Calculated properties

Calculations on the (001) surface of lithium aluminum disulfide (space group P-4m2, no. 115) with r2SCAN+rVV10 yield a surface energy σ of 0.69 J/m². With r²SCAN, we obtain for CuLu2KS4 (space group Cmcm, no. 63) a V/N of 21.6 Å³ per atom. With r2SCAN+rVV10, we obtain for the (001) surface of OsIr2 (space group I4/mmm) an E_vac − EF of 5.39 eV. With r²SCAN, we obtain for natisite-type TiNa2GeO5 a heat of formation of -2.44 eV/atom. With r2SCANh, we obtain for CuMg23Mo7ReN32 (space group P1) a heat of formation of -0.93 eV/atom. With r2SCANh, we obtain for RuGe20Te2 (space group P-3m1) a V/N of 23.1 Å³ per atom. Calculations on cadmium tin arsenide (space group P2/m, no. 10) with r2SCAN+rVV10 yield a Wulff area fraction of the main facet family of 44 %. With HSE06, we obtain for cubic barium fluoride (space group Fm-3m, no. 225) a theoretical energy band gap of 8.77 eV. In the lab, it shows a band gap of 10.5 eV. With r2SCAN+rVV10, we obtain for Ta3Pd6Hg2 (space group Pmmn) (along: 0 0 1) a theoretical tensile strength of 4.8 GPa and a strain at ultimate tensile strength (UTS) of 9 %. Calculations on the (01-12) surface of Th2Sc2CN3 (space group R-3m, no. 166) with r²SCAN yield a surface energy σ of 0.94 J/m². Calculations on Ca4GeSeS4 (space group C2/m, no. 12) with r2SCAN+rVV10 yield a V/N of 22.7 Å³ per atom. With the study of a defect (r2SCAN, against HSE06's band edges), we obtain for a substitutional arsenic impurity at the tellurium site (As_Te) in Be7HgTe8 (space group P-42m, no. 111) a defect formation energy at mid-gap under the most favorable growth conditions of 0.09 eV. Calculations on zinc metaborate (space group I-4, no. 82) with DD-r2SCANH with spin-orbit coupling yield a difference between the lowest direct and fundamental band gaps (E_dir − Eg) in DD-r2SCANH of 0.35 eV. Calculations on the (210) surface of ZnCu2Zr (space group Fm-3m, no. 225) with r²SCAN yield a surface energy σ of 2.00 J/m². Calculations on Be3ZnO4 (space group I-42m, no. 121) with HSE06 yield a theoretical minimum direct energy gap of 6.37 eV. With HSE06, we obtain for Mo5O12 (space group P213, no. 198) a heat of formation of -1.91 eV/atom. Calculations on Pb2Zr2C (space group P-3m1, no. 164) with r²SCAN yield a heat of formation of -0.50 eV/atom. With r²SCAN, we obtain for ZnAgSc2 (space group P4/mmm, no. 123) a shear elastic modulus of 43 GPa and a Young's modulus E of 111 GPa. With r²SCAN, we obtain for the (21-30) surface of La3Lu3MoSn2 (space group P-62m) a surface energy σ of 1.07 J/m². Calculations on a hydrogen interstitial (H_i) in Ba3SiTe5 (space group Pna21, no. 33) with the study of a defect (r2SCAN, against HSE06's band edges) yield a defect formation energy at mid-gap under the most favorable growth conditions of 1.08 eV. Calculations on BaK2Ge4B14N14 (space group P3, no. 143) with r²SCAN yield a heat of formation of -1.15 eV/atom. Calculations on CuLiP2N4 (space group C2221, no. 20) with r²SCAN yield a heat of formation of -0.57 eV/atom. Calculations on SnHgF6 (space group R-3, no. 148) with r2SCAN+rVV10 yield a crystal density of 6.20 g/cm3, a ΔE vs. competing phases of -23 meV per atom and an atomisation energy per atom of 3.52 eV/atom. Calculations on BiO2H2F (space group Pmmn, no. 59) (scheme: MBD-FI, parts: layers) with HSE06 without dispersion (on r2SCAN+D4's structures) yield a HSE06 exfoliation energy without dispersion correction of 17.6 meV Å⁻².